Simulation summary

| formula | space group | case | functional | theoretical Eg^dir [eV] | experiment |
|---|---|---|---|---|---|
| Cs2Ge2Cl5Br | Cmmm, #65 | - | PBEsol | 0.464 | - |
| CSi9 | I-4, #82 | shear strain of +3% between the [100] and [001] directions | rSCAN | 1.273 | - |
| GeSi5C5Sn | R3, #146 | - | HSE06@PBE | 3.024 | - |
| lead metaantimonate | P-31m, #162 | (10-10) in-plane biaxial strain of +2.4% | HSE06@PBE | 3.708 | - |
| GeHf3O8 | C2 | - | PBE | 4.470 | - |
| Bi2TaNbO8 | Pm | - | PBEsol | 2.529 | - |
| KMgSb | P4/nmm, #129 | (001) in-plane biaxial strain of -3% | rSCAN | 1.792 | - |
| HfGeSn3S5Se5 | P3m1, #156 | - | PBE | 0.478 | - |
| Sn3Ge2SiN8 | Pm | -1% biaxial strain in the (001) plane | WC | 1.101 | - |
| Sr4GeBr4 | P-43m, #215 | cell parameters taken from Ca4GeBr4 | PBE0 | 1.492 | - |
| CuAu-ordered GaAlN2 | P-4m2 | - | AM05 | 2.879 | - |
| Al2SbPO8 | P222, #16 | - | PBE+D3(BJ) | 2.925 | - |
| W3MoSe8 | - | two-dimensional (2D) nanosheet, cell parameters taken from W3MoS8 | PW91 | 1.399 | - |
| cassiterite (stannic oxide) | - | - | HSE06@PBE | 2.347 | band gap = 3.54 eV (tetragonal, 300 K) |
| BaCaHfZrO6 | Pmmm, #47 | - | PBE | 3.556 | - |
| YAuO2 | P6_3/mmc, #194 | - | HSE06@PBE | 3.533 | - |
| Al2PAs | R3m, #160 | +3% [0001] uniaxial strain | HSE06@PBE | 2.900 | - |
| aluminum oxide | R3m, #160 | +0.8% [0001] uniaxial strain | GW (G0W0@PBE) | 6.338 | unstrained Al2O3 (sapphire, R-3c): band gap = 9.0 eV |
| MgZn2O3 | P3m1, #156 | biaxially strained by -3% in the (0001) plane, cell otherwise fixed | PBEsol+D3(BJ) | 1.284 | MgZn2O3 (alloy, P63mc): band gap = 3.99 eV (film, optical transmission) |
| ScB5N6 | R32 | at 1.5 GPa | HSE06 | 3.943 | - |
| SnSi4C5 | R3m, #160 | -0.8% [1-100] uniaxial strain | PBEsol | 2.262 | - |
| KLiNb2O6 | R32, #155 | - | MS2 | 2.158 | - |
| Ba2TiSnO6 | P4/mmm, #123 | - | HSEsol | 3.393 | - |
| strontium hafnate | I4/mcm, #140 | cell parameters taken from SrTiO3 | HSE06 | 6.090 | SrHfO3 (Pnma): band gap = 6.1 eV (film, spectroscopic ellipsometry) |
| Ga3PSb2 | Imm2, #44 | cell parameters taken from Ga3PAs2 | HSEsol | 1.110 | - |
| Ca3SiSe | Imma, #74 | - | r²SCAN | 0.711 | - |
| Ga2TeSe | P-3m1, #164 | +1.5% [1-100] uniaxial strain | PBE+D3(BJ) | 0.301 | GaTe0.5Se0.5 (alloy, monoclinic, C2/m): band gap = 1.8 eV (nanostructure, photoluminescence) |
| titanium orthosilicate | P6_3, #173 | cell parameters taken from GeSiO4 | LDA+U | 4.682 | - |
| HZO | P2_1/m, #11 | (001) in-plane biaxial strain of +2% | HSE06@PBE | 6.309 | - |
| tetragonal hafnia | - | - | PBEsol | 4.574 | HfO2 (phase not stated): smallest direct gap = 5.9 eV |
| Sb4S3SeTe2 | - | two-dimensional (2D) nanosheet, +2.4% in-plane uniaxial strain perpendicular to the shortest lattice vector | HSE06@PBE | 1.413 | - |
| Cd3SSeTe | P3m1, #156 | - | HSE06 | 0.828 | - |